First-principles data

Task: estimate the LDA result for tetragonal NbW<sub>3</sub> intermetallic [P4/mmm, no. 123] (remark: without LO-TO splitting).
Answer: highest Γ-point phonon frequency 264 cm⁻¹

Measurements on unstrained GaAs (F-43m) find a highest zone-centre phonon of 269 cm⁻¹ (far-infrared ellipsometry).
Task: estimate the Tersoff (force field) result for SC16 GaAs [Pa-3] (+3% uniaxial strain along [001]) (remark: without LO-TO splitting).
Answer: highest Γ-point phonon frequency 385 cm⁻¹

Q: What does MACE-MPA-0 (machine-learned potential) give for Ca2ScO3Cl [P4/nmm] (remark: without LO-TO splitting)?
A: The highest Γ-point phonon frequency is 691 cm⁻¹.

Task: estimate the r2SCAN result for A15 V<sub>3</sub>Au ((110) in-plane biaxial strain of -0.8%) (remark: without LO-TO splitting).
Answer: highest Γ-point phonon frequency 250 cm⁻¹